DFT results

At the DD-r2SCANH level, BePO3F in No. 146 shows an excess of the least direct gap over the band gap by DD-r2SCANH of 0.23 eV. At the r²SCAN level, Ti3Ru2Rh2Sn4 in No. 166 shows a volume of 19 Å³/atom. At the r2SCAN+U level, Rb3K2Fe2F9 in No. 15 shows a formation energy of -2.8 eV/atom. At the r2SCAN+rVV10 level, wurtzite-stannite Cu2ZnGeS4 in Pmn21 shows a volume of 18 Å³/atom. At the r2SCAN+U level, Eu2H2O in No. 164 shows an energy of the trivalent state above the divalent one of 0.68 eV per ion and a shrinkage in volume from the divalent to the trivalent state of 15.8 %. At the derived from G0W0 from HSE06 level, CsMgH3 in R-3m shows a widening of HSE06's gap by G0W0 of 1.65 eV. According to r2SCAN+D3, sulvanite-type copper tantalum telluride has a formation energy of -0.3 eV/atom. According to a Pourbaix diagram (r2SCAN, with tabulated energies of ions and oxides), scheelite-type SrZnF4 has a largest share of its atoms other than O and H that dissolve or leave as gas from pH 5 to 9 and from 0.6 to 1 V of 100 %, a volume of the solids with oxygen that it turns into where it is least stable from pH 5 to 9 and from 0.6 to 1 V, over its own of 0.3, a largest driving force to decompose in water from pH 5 to 9 and from 0.6 to 1 V of 0.28 eV per atom and a log10 of its highest solubility in mol/kg from pH 5 to 9 and from 0.6 to 1 V of 0.00.